Computed values

At the r2SCAN+SOC level, InAl2RhMg2 (No. 12) shows an average volume per atom of 18.1 A^3/atom.
According to PBEsol, Cu2Nb (No. 139) has an average volume per atom of 13.5 A^3/atom.
At the r2SCAN+SOC level, thallium(I) sulfide (No. 164) shows an average volume per atom of 31.2 A^3/atom. When it is measured, the volume is 28.71 Å³/atom (diffraction).
At the PBEsol level, YZrF6 (Fm-3m) (+1% uniaxial strain along [110]) shows an average volume per atom of 19.4 A^3/atom.